Calculated properties

- c-boron phosphide: GFN1-xTB (tight binding) V/N 12.0 Å^3/atom [experimental value: volume 11.68 Å³/atom (diffraction)]
- AlB3N4 (P-6m2): SevenNet-l3i5+D3(BJ) (machine-learned potential) V/N 11.7 Å^3/atom
- Al2YN3 (P3m1): MACE-MPA-0 (machine-learned potential) V/N 13.1 Å^3/atom
- GaInP2 (Fdd2): GGA-PBEsol V/N 22.6 Å^3/atom
- Co6MoW (P-6m2), biaxial ε∥ = +0.5%, (0001) plane: EAM (force field) V/N 12.2 Å^3/atom
- 2H-tin disulfide: r2SCAN+D3(BJ) V/N 22.9 Å^3/atom
- ZnCd4Mg2S7 (R-3m): GGA-PBE V/N 19.3 Å^3/atom
- V4S7Se (R3m): GGA-PBE V/N 18.1 Å^3/atom
- AgZr2 (I4/mmm): PET-MAD-S 1.6 (machine-learned potential) V/N 21.4 Å^3/atom [experimental value: volume 21.08 Å³/atom (diffraction)]
- GaInN2 (P3m1), uniaxial [1-100] strain of +1.5%: PET-MAD-S 1.6 (machine-learned potential) V/N 13.5 Å^3/atom
- CdHgS2 (P3m1): PET-OMAD-S (machine-learned potential) V/N 25.0 Å^3/atom
- germanium dioxide (C222_1): LDA V/N 14.8 Å^3/atom [experimental value: GeO2 (P42/mnm): volume 9.26 Å³/atom (diffraction)]
- C3Si5 (Cm): GFN1-xTB (tight binding) V/N 13.6 Å^3/atom
- CZTS (I-42m), uniaxial [001] strain of +0.5%: MACE-MPA-0 (machine-learned potential) V/N 20.4 Å^3/atom [experimental value: unstrained Cu2ZnSnS4 (I-4): volume 20.02 Å³/atom (293 K, diffraction)]
- Pd4GeSn (P-6m2): rSCAN V/N 15.8 Å^3/atom
- AlB7N6P2 (Cm), at 1.5 GPa: PBE+D3(BJ) V/N 10.4 Å^3/atom
- magnesium tin nitride (P3m1): MACE-MPA-0 (machine-learned potential) V/N 14.5 Å^3/atom
- 1T-HfS2 (P-3m1), +3% biaxial strain in the (0001) plane: optB88-vdW V/N 23.3 Å^3/atom
- CdMnTi2O6 (R-3), R-3 order with 100% unlike pairs: RPBE V/N 12.0 Å^3/atom
- Cu4Ni (C2/m), biaxial ε∥ = -1.5%, (001) plane: PET-OMAD-S (machine-learned potential) V/N 10.9 Å^3/atom
- NbRb2Cl6 (Fm-3m): GGA-PBEsol V/N 27.2 Å^3/atom
- AlB2N2P (Imm2), biaxial ε∥ = -3.6%, (001) plane: GGA-PBEsol V/N 12.3 Å^3/atom
- C15 Al2Sc: CHGNet 0.3.0 (machine-learned potential) V/N 18.1 Å^3/atom
- YScAlN3 (Amm2), at 4 GPa: GGA-PBEsol V/N 11.5 Å^3/atom